mBEEF predicts that Ti3NbTa2C3 [P3m1] (using the Ta2NbMo3C3 cell parameters) has a theoretical electronic band gap of 0.00 eV.
r2SCAN+D3(BJ)+SOC gives zirconium(IV) sulfide [R-3m] a theoretical electronic band gap of 1.09 eV. Experiment gives ZrS2 (1T octahedral layered, P-3m1) a band gap of 1.68 eV.
DFT-r2SCAN gives AlAgSiS4 [I-4] (+0.5% isotropic strain within the (001) plane) a theoretical electronic band gap of 3.34 eV.
r2SCANh gives HgAuCsTe2 [Cmme] a theoretical electronic band gap of 1.51 eV.
DFT-HSE06 gives MoWCd2N4 [P-6m2] a theoretical electronic band gap of 0.00 eV.
PBEsol+DMFT predicts that Ir3CoLa4Ge4 [I-42m] has a theoretical electronic band gap of 0.00 eV.
DFT-HSE06 predicts that Zr2NbC [Cmcm] (+1% isotropic strain within the (010) plane) has a theoretical electronic band gap of 0.00 eV.
HISS gives SnCdAgCuS2Se2 [P1] a theoretical electronic band gap of 1.46 eV.
DFT-HSE06 gives HfRh2Pt [P4/mmm] (on the lattice of HfRh2Ni) a theoretical electronic band gap of 0.00 eV.
DFT-HSE06 gives Cu4TiAgPt4 [Pmmm] (pressure: 20 GPa) a theoretical electronic band gap of 0.00 eV.
DD-r2SCANH gives Zn4InGaO7 [P63/mmc] (+1.2% biaxial strain in the (0001) plane) a theoretical electronic band gap of 3.70 eV. Experiment gives Zn4InGaO7 (amorphous) an optical gap of 2.85 eV (298 K, nominal target composition, film Zn content differs, Tauc plot).
mBEEF gives CaZr2Ir2 [I4/mmm] (-3% biaxial strain in the (001) plane) a theoretical electronic band gap of 0.00 eV.